{"formula": "orthorhombic La3Sc", "sg": "Imm2, no. 44", "xc": "r²SCAN", "longest distance from Sc to its first shell of neighbours [Å]": 3.807}
{"formula": "triclinic LaB2O4Cl", "sg": "P-1, no. 2", "case": "at a pressure of 12 GPa", "xc": "r²SCAN", "calculated smallest direct gap [eV]": 5.790}
{"formula": "tetragonal LiCuF2", "sg": "P4/mmm, no. 123", "xc": "GGA-PBE", "remark": "without LO-TO splitting", "top optical phonon [cm-1]": 404}
{"formula": "monoclinic SnHfSiO6", "sg": "P2, no. 3", "case": "[010] axis strained uniaxially by +2%", "xc": "r²SCAN", "remark": "doubtful: it includes the strain energy of another functional's geometry", "energy relative to the unstrained cell [meV/atom]": 1.015}
{"formula": "tetragonal Gd2Pd2Pb", "sg": "P4/mbm, no. 127", "xc": "GGA-PBEsol", "net moment [μB/atom]": 2.8}
{"formula": "WC-type NbN", "sg": "P-6m2", "case": "-1.2% biaxial strain in the (10-10) plane", "xc": "GGA-PBE", "volume [Å³/atom]": 11, "experiment": "unstrained NbN (P-6m2): volume 10.44 Å³/atom (diffraction)"}
{"formula": "O3-type NaCrS2", "xc": "GGA-PBEsol", "remark": "without LO-TO splitting", "top optical phonon [cm-1]": 322}
{"formula": "RuCoSi4", "sg": "P4/mmm", "case": "at 4 GPa", "xc": "LDA", "density of states within about 0.2 eV of the Fermi level [states/eV per atom]": 0.391}
{"formula": "orthorhombic MgHgSeTe", "sg": "Pmm2, no. 25", "case": "constrained to the MgMnSeTe lattice", "xc": "r²SCAN", "mean distance to the nearest neighbour [Å]": 2.603, "mean distance from the Hg site to its 4 nearest neighbours [Å]": 2.705}
{"formula": "tetragonal Mg3Zn2S5", "sg": "I4/mmm, no. 139", "xc": "HSEsol", "calculated band gap [eV]": 1.6}
{"formula": "rhombohedral Mg3VRhO6", "sg": "R-3c, no. 167", "xc": "PBE+U", "lattice constant a [Å]": 9.282, "lattice constant c [Å]": 10.28}
{"formula": "orthorhombic Ba3ZrTi2O9", "sg": "Amm2, no. 38", "case": "(001) plane strained biaxially by -1%", "xc": "r²SCAN", "longest distance from Ti to its first shell of neighbours [Å]": 2.078, "strain normal to the (001) plane [%]": 0.572}
{"formula": "SnGe5Te3Se3", "case": "nanosheet", "xc": "r²SCAN", "remark": "doubtful", "ionization energy [eV]": 4.7}
{"formula": "rhombohedral Co4GeSi3", "sg": "R3, no. 146", "case": "(0001) plane strained biaxially by -0.75%", "xc": "PET-OMAD-S (machine-learned potential)", "energy relative to the unstrained cell [meV/atom]": 1.479, "mean in-plane stress, positive in tension [GPa]": -2.968}
{"formula": "HgZrN2", "sg": "R-3m", "xc": "vdW-DF-cx", "calculated smallest direct gap [eV]": 1.137}
{"formula": "rhombohedral WSeTe", "sg": "R3m, no. 160", "xc": "GW (G₀W₀@PBE)", "calculated band gap [eV]": 1.0}
{"formula": "antifluorite Rb2O", "xc": "CHGNet 0.3.0 (machine-learned potential)", "bulk modulus [GPa]": 53}
{"formula": "orthorhombic In2AlSbAs2", "sg": "Imm2, no. 44", "xc": "GGA-PBEsol", "bulk modulus [GPa]": 55}
{"formula": "orthorhombic CrFe3Ge8", "sg": "C222, no. 21", "xc": "LDA", "energy of formation [eV/atom]": -0.1}
{"formula": "A15 V3Al", "xc": "GGA-PBE", "density of states within about 0.2 eV of the Fermi level [states/eV per atom]": 1.929}
{"formula": "orthorhombic TlCl", "sg": "Cmcm, no. 63", "case": "biaxially strained by +1% in the (100) plane, cell otherwise fixed", "xc": "GGA-PBE", "calculated smallest direct gap [eV]": 2.312, "experiment": "unstrained TlCl (Pm-3m): smallest direct gap 3.42 eV"}
{"formula": "rhombohedral GaSnN2", "sg": "R-3m, no. 166", "case": "at a pressure of 7.5 GPa", "xc": "GGA-PBE", "density of states within about 0.2 eV of the Fermi level [states/eV per atom]": 0.221, "mean Fermi velocity [10⁵ m/s]": 8.452}
{"formula": "tolbachite (CuCl2)", "xc": "PBE+D4", "energy of formation [eV/atom]": -0.6, "experiment": "formation enthalpy -220.1 kJ/mol (298 K)"}
{"formula": "rhombohedral ScHO2", "sg": "R-3m, no. 166", "xc": "LDA", "remark": "doubtful: it includes the strain energy of another functional's geometry", "energy of formation [eV/atom]": -2.9, "experiment": "ScHO2 (orthorhombic): formation enthalpy -1093.3 kJ/mol, or -2.8328 eV/atom (298 K)"}